GGA-PBE predicts that Na3WN3 (space group Cc) has a theoretical Eg of 1.8 eV.
GGA-PBEsol predicts that LiFePO4 (space group Pnma) (remark: not the ground state; doubtful: the gap is so narrow that the bands may be crossed or inverted) has a theoretical Eg of 0.1 eV.
GGA-PBE predicts that ordered Hf0.5Ti0.5O2 (space group I-4m2) (+2% uniaxial strain parallel to [001]) has a theoretical Eg of 2.3 eV. Measurements on Hf0.5Ti0.5O2 (orthorhombic, Pbcn) find an optical gap of 3.42 eV (film, annealed, indirect allowed transition, XPS Hf:Ti 0.38:0.62, optical absorption).
HSE predicts that BaO6PbTi2 (space group Pmm2) (ε_biax = +1.6% in the (010) plane) has a theoretical Eg of 3.3 eV.
MS2 gives GePb2Se3 (space group P-3m1) (ordered, space group P-3m1, 17% unlike pairs) a theoretical Eg of 0.0 eV.
GGA-PBEsol gives a two-dimensional (2D) nanosheet of AlHO2 (uniaxial ΔL/L0 = -1.2% along the in-plane direction orthogonal to a shortest lattice vector) a theoretical Eg of 4.3 eV.
GGA-PBEsol gives Ag6Al3Au5 (space group P3m1) (cell parameters taken from Au5Ag6In3) a theoretical Eg of 0.0 eV.
HSE06@PBE predicts that ordered Si0.5Ge0.5O2 (space group P21/c) (under biaxial strain of +2.25% in the (001) plane, other dimensions fixed) has a theoretical Eg of 4.5 eV.
HSE06@PBE gives InAlO3 (space group Cm) a theoretical Eg of 3.6 eV.
GW (G0W0@PBEsol) predicts that ordered In0.5Al0.5N (space group P3m1) (ε_biax = +1% in the (0001) plane) has a theoretical Eg of 2.0 eV. As measured, In0.5Al0.5N (alloy, wurtzite, P63mc) has an optical gap of 2.56 eV (film, sputtered on sapphire, degenerate n-type 10^20-10^21 cm-3, Burstein-Moss shifted).
GGA-PBE predicts that CoF4Na (space group Cmmm) has a theoretical Eg of 0.8 eV.
HSE06@PBE gives O5Ta2 (space group I4/mmm) a theoretical Eg of 3.5 eV. Measurements on O5Ta2 (phase not stated) find a band gap of 3.85 eV (crystalline).
GW (G0W0@PBE) gives ordered Sn0.5Ge0.5O2 (space group Pmn21) a theoretical Eg of 2.0 eV.
SCAN predicts that BaNbO6SrZr (space group F-43m) has a theoretical Eg of 0.0 eV.
HSEsol gives In3GaTe4 (space group I422) (-1.5% biaxial strain in the (110) plane) a theoretical Eg of 0.4 eV.
PBEsol0 gives Cd4S3Se (space group Pmm2) (+1.6% biaxial strain in the (001) plane, other dimensions held) a theoretical Eg of 2.1 eV.
GLLB-SC gives ordered ZnS0.5Se0.5 (space group P63mc) (ε_biax = +2% in the (0001) plane) a theoretical Eg of 2.4 eV.
HSE06@PBE gives Cs3Na2Cl5 (space group P4/mmm) a theoretical Eg of 5.6 eV.
HSE03 predicts that wurtzite GaN has a theoretical Eg of 2.7 eV. Experimentally, it has a band gap of 3.4 eV (hexagonal).
PW91 predicts that trirutile-type MgO6Ta2 (+1.6% uniaxial strain parallel to [001]) has a theoretical Eg of 3.0 eV. Experimentally, MgO6Ta2 (P42/mnm) has an optical gap of 4.28 eV (at an unstated temperature, from the absorption edge in transmission, on a single crystal).
GGA-PBE gives InAlGe (space group P63/mmc) (at 2 GPa) a theoretical Eg of 0.0 eV.
LDA (VWN) predicts that GeO4Ti (space group Cmmm) has a theoretical Eg of 1.1 eV.
HSEsol gives Au2P3 (space group C2/m) (remark: doubtful: the gap is so narrow that the bands may be crossed or inverted) a theoretical Eg of 0.1 eV.
DFT-LDA predicts that FLi (space group Fm-3m) (+0.8% uniaxial strain parallel to [001]) has a theoretical Eg of 9.6 eV. In the lab, unstrained FLi (Fm-3m) shows a band gap of 13.6 eV (direct, at zone centre).
vdW-DF-C09 gives BrGaSb (space group P-3m1) (cell parameters taken from GaSbI) a theoretical Eg of 0.0 eV.
HSE predicts that In8P3As5 (space group Pm) (Pm order with 33% unlike pairs) has a theoretical Eg of 0.7 eV.
HSE06@PBE gives ordered AlSe0.75S0.25 (space group P3m1) (cell parameters taken from Ga4Se3S) a theoretical Eg of 1.7 eV.
LAK gives CaIrOS2 (space group Cmcm) (P = 2.5 GPa) a theoretical Eg of 0.0 eV.
r²SCAN predicts that BiS2Tl (space group R-3m) has a theoretical Eg of 0.7 eV. Experiment gives it a band gap of 0.4 eV.
rev-vdW-DF2 predicts that ordered TiS0.5Se1.5 (space group P3m1) has a theoretical Eg of 0.0 eV.
HSE06@PBE predicts that F2HLi (space group R-3m) has a theoretical Eg of 10.5 eV.
AM05+U gives ordered SrZr0.5Ti0.5O3 (space group Amm2) (starting from the Amm2 structure) a theoretical Eg of 2.4 eV.